We ran r2SCAN+rVV10 on NaSb5S8 in P-1 and found that its formation energy is -0.45 eV/atom.
When Zn2SbI in I-42d is calculated with r2SCAN+rVV10, the mean electron effective mass is 0.14 m_e.
When InBiTeSe2 in P3m1 is calculated with HSE06+D3, the calculated least direct gap is 1.07 eV, the density is 7.39 g/cm³ and the energy above competing phases is 13 meV/atom.
When BaKP in P-62m is calculated with r2SCAN (remark: without LO-TO splitting), the highest zone-center phonon frequency is 233 cm-1.
When InBa2SbSe5 in Cmc21 is calculated with r2SCAN+rVV10, the net magnetic moment is 0.00 μB/atom.
We ran r2SCAN+rVV10 on AlInRb2As4 in P42/m and found that its density is 4.37 g/cm³, its energy above competing phases is 11 meV/atom and its cohesive energy is 3.08 eV/atom.
When beta-SeO2 in Pmc21 is calculated with r2SCAN+rVV10, the density is 4.41 g/cm³, the energy above competing phases is -194 meV/atom and the cohesive energy is 3.55 eV/atom. As measured, SeO2 (selenolite, tetragonal, P42/mbc) has a density of 4.161 g/cm³ (299 K, X-ray diffraction).
When CsIO3 in R3m is calculated with r2SCAN, the calculated least direct gap is 3.51 eV and the calculated band gap with spin-orbit coupling is 3.33 eV. Measurements on CsIO3 (R3m) find a band gap of 4.2 eV (powder).